Computed values

compound  space group  case  theory  result  measured
CdMg3O6Zn2  P3m1, #156  -  r2SCAN  mean electron effective mass 0.37 electron masses  -
α-AgGaO2  R-3m, #166  -  ωB97X  calculated band gap 7.03 eV  optical gap = 2.38 eV (optical onset)
H4Lu2S2Sr  I4/mmm, #139  +1% uniaxial strain along [100]  LDA  energy relative to the unstrained cell 0.618 meV/atom; uniaxial stress, positive in tension 1.530 GPa  -
BaAuO2  P63/mmc  +1.12% shear strain between [0001] and [11-20]  HSE06  density of states within about 0.2 eV of the Fermi level 1.413 states/eV per atom; energy relative to the unstrained cell 0.074 meV/atom; shear stress 0.089 GPa  -